First-principles data

tetragonal ordered FeSe0.5S0.5 in P4mm
functional: r2SCAN+rVV10 and HSE06
largest longitudinal component of the piezoelectric stress tensor in any direction: 0.07 C/m²
longitudinal d_max: 1.1 pC/N
largest shear piezoelectric modulus d: 2.2 pC/N
hydrostatic charge coefficient d_h (absolute value): 1.4 pC/N
maximum longitudinal piezoelectric voltage coefficient: 12.1 mV m/N
max. thickness-mode k²: 0.1 %

trigonal Li2EuSiO4 in P3121, T = 600 K
functional: r²SCAN
lattice component of thermal conductivity (κ_l): 1.9 W/m·K
κ_lat without phonon-isotope scattering: 1.9 W/m·K
κ_lat (grain size 100 nm): 1.7 W/m·K
phonon thermal diffusivity: 0.57 mm²/s
ρc_v: 3.32 MJ/(m³ K)
heat-capacity-weighted anharmonic phonon linewidth as a percentage of frequency: 4.7

Eu2TiO5 in Pnma, at 600 K
functional: r²SCAN
lattice component of thermal conductivity (κ_l): 3.2 W/m·K
κ_lat without phonon-isotope scattering: 3.2 W/m·K
κ_lat (grain size 100 nm): 2.4 W/m·K
phonon thermal diffusivity: 1.2 mm²/s
ρc_v: 2.76 MJ/(m³ K)
heat-capacity-weighted anharmonic phonon linewidth as a percentage of frequency: 4.7

rhombohedral CaZrN2 in R-3m, T = 300 K
functional: r²SCAN
single-grain lattice thermal conductivity κ_l (a axis, 100 nm grain): 11 W/m·K
grain-interior phonon thermal conductivity parallel to b at 100 nm grain size: 11 W/m·K
κ_L ∥ c (within one 100 nm grain): 5.5 W/m·K

CaHAsO4·2H2O in Cc, electrons
functional: r2SCAN+SOC
largest ratio of power factor to scattering time at 300 K: 3.0 ×10¹⁰ W/(m K² s)
largest ratio of power factor to scattering time at 600 K: 8.2 ×10¹⁰ W/(m K² s)
largest ratio of power factor to scattering time at 900 K: 15 ×10¹⁰ W/(m K² s)

trigonal ZnRu2O6 in P321
functional: r²SCAN
⟨ω_ph⟩: 376 cm^-1
θ_D (from mean phonon frequency): 722 K
width of the widest forbidden frequency range between phonon bands: 0 cm^-1
E_ZPE: 70.0 meV/atom
specific isochoric heat capacity c_v at T = 298 K: 0.464 J g⁻¹ K⁻¹

Ca2PI in R-3m
functional: r2SCAN+rVV10
mean atomic volume: 29.2 Å³ per atom
experiment: volume 29.75 Å³/atom (diffraction)

tetragonal MnTa2O6 in P42/mnm, T = 600 K
functional: r2SCAN+U
lattice component of thermal conductivity (κ_l): 3.3 W/m·K
κ_lat without phonon-isotope scattering: 3.3 W/m·K
κ_lat (grain size 100 nm): 2.8 W/m·K
phonon thermal diffusivity: 1.0 mm²/s
ρc_v: 3.24 MJ/(m³ K)
heat-capacity-weighted anharmonic phonon linewidth as a percentage of frequency: 7.2